Simulation summary

Calculations on In5N3P2 in R3m with PET-MAD-S 1.6 (machine-learned potential) yield a softest optical mode frequency at q = 0 (negative if unstable) of 38.32 cm⁻¹.

Calculations on Sr2CoO3 in Immm with r2SCAN meta-GGA yield a density of states N(E) averaged over approximately E_F ± 0.2 eV of 0.192 states/eV per atom, a spin polarization near the Fermi level of -45.25 % and a largest on-site spin moment of 1.402 μB.

Calculations on cubic ScTaAl₄ in #216 with HSE06 hybrid DFT yield a density of states N(E) averaged over approximately E_F ± 0.2 eV of 0.158 states/eV per atom.

Calculations on orthorhombic N (nitrogen) in #71 (at 3 GPa) with PBE0 yield a computed min. direct gap of 9.876 eV. When N2 (Pa-3) is measured, the optical gap is 8.5 eV (film, 6 K, VUV absorption).

Calculations on Sc2InAl3N6 in Pm with r2SCAN meta-GGA yield a hole effective mass m_h* harmonically averaged over directions of 0.547 m_0 and an ω_max(Γ) of the simulation cell of 734.7 cm⁻¹.

With r2SCAN+SOC, we obtain for Ti4RuCu in P4/mmm (on the lattice of Ti4RuAg) a density of states N(E) averaged over approximately E_F ± 0.2 eV of 0.646 states/eV per atom.

Calculations on hexagonal AlC₂ in #191 (on the lattice of AlB2) with HSE06 hybrid DFT yield a computed band gap of 0.00 eV.

Calculations on MgLaAgIn in F-43m with r2SCAN meta-GGA yield a density of states N(E) averaged over approximately E_F ± 0.2 eV of 0.405 states/eV per atom, an average electron speed at the Fermi level of 6.761 10⁵ m/s, a Hill-averaged shear modulus G_H of 19.61 GPa, a Hill-averaged Young's modulus of 52.77 GPa, a C11 of 77.44 GPa and a C12 of 46.61 GPa.

Calculations on YCo3B2 in P6/mmm with r2SCAN meta-GGA yield a density of states N(E) averaged over approximately E_F ± 0.2 eV of 0.517 states/eV per atom.

With rVV10, we obtain for rhombohedral Y₄AuZn₂Al in #166 (remark: doubtful: it includes the strain energy of another functional's geometry) a formation energy of -0.52 eV/atom.

Calculations on monoclinic Ta₅Cr in #12 (+2% uniaxial strain along [001]) with r2SCAN meta-GGA (remark: without LO-TO splitting) yield an ω_max(Γ) of 233 cm⁻¹.

With DFT (PBEsol), we obtain for triclinic Ag₂Zn₂AlGaTe₆ in #1 (at 6 GPa) a computed band gap of 0.59 eV.

With MACE-MPA-0 (machine-learned potential), we obtain for Ca2LaTaO6 in R-3 an atomic volume of 14.8 Å³ per atom.

Calculations on monoclinic CdSnO₃ (cadmium metastannate) in #11 with r2SCAN+D3(BJ) yield an atomic volume of 14.9 Å³ per atom.

Calculations on tetragonal Y₂HfIn₃ in #123 with HSE06 hybrid DFT yield a computed band gap of 0.00 eV.

Calculations on tetragonal Ta₈Au in #139 with PET-OMat-S (machine-learned potential) yield a formation energy of -0.05 eV/atom.

With r2SCAN meta-GGA, we obtain for tetragonal ScGaAlN₃ in #107 (at 2.5 GPa) a change in cell volume of -1.066 %.

With DFT (PBEsol), we obtain for trigonal SrCdO₂ in #152 a B_0 of 83 GPa.

Calculations on hexagonal ordered YCl₁.₅I₁.₅ in #174 with SG4 (remark: doubtful: it includes the strain energy of another functional's geometry) yield a formation energy of -1.85 eV/atom.

Calculations on tetragonal SrCaSn₂N₄ in #99 with PET-OMAD-S (machine-learned potential) yield a formation energy of -0.38 eV/atom.

Calculations on rhombohedral SnZn₃Se₃Te in #160 with r2SCAN meta-GGA yield a density of states N(E) averaged over approximately E_F ± 0.2 eV of 0.168 states/eV per atom.

With r2SCAN meta-GGA, we obtain for rhombohedral Ti₂BTe in #166 a density of states N(E) averaged over approximately E_F ± 0.2 eV of 0.585 states/eV per atom, an average electron speed at the Fermi level of 3.612 10⁵ m/s, a direction-averaged Drude plasma frequency of 3.806 eV, a Drude ħω_p (ab-plane component) of 4.475 eV, a c-axis Drude plasma frequency of 1.845 eV and a direction-averaged ρλ of 13.45 10⁻¹⁶ Ω m².

Calculations on tetragonal BaZn₂AgSi in #107 (on the lattice of BaMg2AgSi) with DFT (PBEsol) yield a density of states N(E) averaged over approximately E_F ± 0.2 eV of 0.424 states/eV per atom, a direction-averaged Drude plasma frequency of 4.563 eV, a Drude ħω_p (ab-plane component) of 4.527 eV, a c-axis Drude plasma frequency of 4.635 eV, a direction-averaged ρλ of 16.39 10⁻¹⁶ Ω m² and a basal-plane ρλ of 15.52 10⁻¹⁶ Ω m².

With DFT-LDA, we obtain for rhombohedral ordered PbGe₀.₄Si₀.₆ in #160 a density of states N(E) averaged over approximately E_F ± 0.2 eV of 0.440 states/eV per atom.